Calculated properties

At the HSE06+D3(BJ) level, VBr3 (C2/m, monoclinic) (spins ferromagnetic) shows a formation energy from the elements of -1.5 eV per atom. Experiment gives VBr3 (R-3) a formation enthalpy of -107 kcal/mol (298 K).
At the MS0 level, Ag2Sb2MnTe6 (C2/m, monoclinic) (remark: doubtful: it includes the strain energy of another functional's geometry) shows a formation energy from the elements of -0.1 eV per atom.
According to SevenNet-l3i5 (machine-learned potential), Zn2Sr2As3 (C2/m, monoclinic) has a formation energy from the elements of -0.8 eV per atom.
At the DFT (PBEsol) level, Au4NiY (F-43m, cubic) shows a formation energy from the elements of -0.2 eV per atom.
At the SevenNet-0 (machine-learned potential) level, Mo2CrN (P63/mmc) shows a formation energy from the elements of -0.2 eV per atom.
According to hybrid DFT (HSE06), Ca2Sr2Sb2Se (I4/mmm, tetragonal) has a formation energy from the elements of -1.4 eV per atom.
According to DFT (PBEsol), Ta3LuO9 (Pnma, orthorhombic) has a formation energy from the elements of -3.1 eV per atom.
According to hybrid DFT (HSE06), InAuAg2 (P4/mmm, tetragonal) (remark: doubtful: it includes the strain energy of another functional's geometry) has a formation energy from the elements of -0.1 eV per atom.
According to optB88-vdW, SnWSSe3 (Pm) (remark: doubtful: it includes the strain energy of another functional's geometry) has a formation energy from the elements of -0.4 eV per atom.
At the AM05 level, Zn2Hg3Se2Te3 (Imm2, orthorhombic) (remark: doubtful: it includes the strain energy of another functional's geometry) shows a formation energy from the elements of -0.3 eV per atom.
At the DFT (r2SCAN) level, Y3O (P6_322, hexagonal) shows a formation energy from the elements of -1.5 eV per atom.
According to DFT (r2SCAN), Pt5LuAs (P4/mmm, tetragonal) has a formation energy from the elements of -0.8 eV per atom.
According to DFT-LDA, PdZr2Si2 (Immm, orthorhombic) (remark: doubtful: it includes the strain energy of another functional's geometry) has a formation energy from the elements of -1.0 eV per atom.
At the DFT (PBEsol) level, NbNi3 (P63/mmc) shows a formation energy from the elements of -0.3 eV per atom. As measured, NbNi3 (Pmmn) has a formation enthalpy of -130 kJ/mol (give or take 0.049, by calorimetry).
At the DFT (r2SCAN) level, SnGa3Ag12 (P4/mmm, tetragonal) shows a formation energy from the elements of 0.0 eV per atom.
According to SG4, PtNb2Ta3 (Cmmm, orthorhombic) (remark: doubtful: it includes the strain energy of another functional's geometry) has a formation energy from the elements of -0.3 eV per atom.
At the SOGGA level, ZnSrF4 (Cmcm, orthorhombic) (remark: doubtful: it includes the strain energy of another functional's geometry) shows a formation energy from the elements of -3.0 eV per atom.
According to BLYP, GaW2C (P6_3/mmc, hexagonal) has a formation energy from the elements of 0.1 eV per atom.
According to hybrid DFT (HSE06), Ta6VZr3Si8 (P1, triclinic) (remark: doubtful: it includes the strain energy of another functional's geometry) has a formation energy from the elements of -0.8 eV per atom.
At the optB88-vdW level, Ti2ZrS (Cmcm, orthorhombic) (remark: doubtful: it includes the strain energy of another functional's geometry) shows a formation energy from the elements of -1.0 eV per atom.
According to PET-OMAD-S (machine-learned potential), Ti4AuHgC2 (P-6m2) has a formation energy from the elements of -0.7 eV per atom.
According to DFT-LDA, ZrSeTe (C2) (remark: doubtful: it includes the strain energy of another functional's geometry) has a formation energy from the elements of -1.1 eV per atom.
At the DFT (r2SCAN) level, ZnZr2O (Cmcm, orthorhombic) shows a formation energy from the elements of -1.5 eV per atom.
According to DFT (r2SCAN), In5N3As2 (I4/mmm, tetragonal) has a formation energy from the elements of 0.3 eV per atom.